Computed values

compound, symmetry, system, method, result, lab value
C3H9ClSi, P2_1/m, at 4 GPa, HSE06+D3, unit-cell edge length a 5.723 Å; cell length b 7.008 Å; lattice parameter c 6.097 Å; ρ_calc 1.476 g/cm3; average distance from each atom to its closest neighbor 1.212 Å; shortest H–X distance (X in the first shell) 1.085 Å, "C3H9ClSi (P21/m): a = 6.292, b = 7.735, c = 6.745 Å (single crystal, 157 K, single-crystal X-ray diffraction, on the paper's own axes)"
MgZnSe2, I-42d, -, DFT (PBEsol), unit-cell edge length a 5.806 Å; lattice parameter c 11.51 Å; ρ_calc 4.240 g/cm3; average distance from each atom to its closest neighbor 2.479 Å, -
Zn2Si2PSb2As, C2, +3% biaxial strain in the (001) plane, hybrid DFT (HSE06), unit-cell edge length a 13.05 Å; cell length b 6.008 Å; lattice parameter c 5.650 Å; ρ_calc 4.513 g/cm3; average distance from each atom to its closest neighbor 2.433 Å; shortest Si–X distance (X in the first shell) 2.323 Å, -
Sb2As2Te3, Pm, -, r2SCAN+D3(BJ), unit-cell edge length a 7.158 Å; cell length b 4.148 Å; lattice parameter c 13.82 Å; ρ_calc 6.385 g/cm3; average distance from each atom to its closest neighbor 2.833 Å; conventional unit cell angle β 100.4 °, -